- In₄AsP₃S₈Se₈ (C2): PBEsol volume 26 Å³ per atom
- Sc3P2 (Pnma): SevenNet-0 (machine-learned potential) volume 19 Å³ per atom
- ZnAs2F12 (P-1): PET-MAD-S 1.6+D3(BJ) (machine-learned potential) volume 12 Å³ per atom
- scandium gallium aluminum oxide (ScGa₂AlO₆) (C2/c): MACE-MPA-0 (machine-learned potential) volume 11 Å³ per atom
- S (P3₂21): rVV10 (remark: doubtful: it relaxed to a cell whose proportions differ from the given one's by over 8%) volume 24 Å³ per atom; vs lab value: S (Fddd): volume 25.32 Å³/atom (diffraction)
- Ir₄RhCu₂ intermetallic (Immm): PBEsol volume 13 Å³ per atom
- HfAu₈ intermetallic (I4/mmm): r2SCAN volume 18 Å³ per atom
- Nb₂Rh₅Pt₅ intermetallic (C2/m): PET-MAD-S 1.6 (machine-learned potential) volume 15 Å³ per atom
- MnCo₃Al₄ intermetallic (P4/mmm): MACE-MPA-0 (machine-learned potential) volume 12 Å³ per atom
- Zr₃In intermetallic (P6₃/mmc): PBEsol volume 22 Å³ per atom; vs lab value: Zr3In (Pm-3m): volume 22.18 Å³/atom (diffraction)
- Pt₂NiCu₃ intermetallic (C2/m): SevenNet-l3i5 (machine-learned potential) volume 13 Å³ per atom
- CaTi₂In₂Ga₂ intermetallic (Imm2): SCAN+rVV10 volume 20 Å³ per atom
- Ba2NiO4 (I4/mmm): PBEsol volume 14 Å³ per atom
- Ca2SnO4 (I4/mmm): PBEsol volume 14 Å³ per atom; vs lab value: Ca2SnO4 (Pbam): volume 13.02 Å³/atom (diffraction)
- Zr₄CoNi intermetallic (I422): r2SCAN volume 18 Å³ per atom
- strontium lanthanum palladium arsenide (Sr₃LaPd₄As₄) (C2/m): HSE06 volume 23 Å³ per atom
- ZnCu3S4 (P-43m): HSE06 volume 18 Å³ per atom
- TlFeBr3 (Pnma): SevenNet-0 (machine-learned potential) volume 29 Å³ per atom
- Tl4InBr5 (I4/m): r2SCAN volume 37 Å³ per atom
- Li4BaBi2 (R-3m): r2SCAN volume 26 Å³ per atom
- ZrTi3Ni4Ge4 (P-43m): LDA volume 15 Å³ per atom
- scandium gallium nitride (Sc₅Ga₂N₇) (C2/m): HSE06 volume 11 Å³ per atom
- AgAuIn₂Sn₂ intermetallic (P-4m2): PBEsol volume 24 Å³ per atom
- Ti4Ru2Fe4Ir2ZnGa3 (Fmm2): MACE-MPA-0 (machine-learned potential) volume 14 Å³ per atom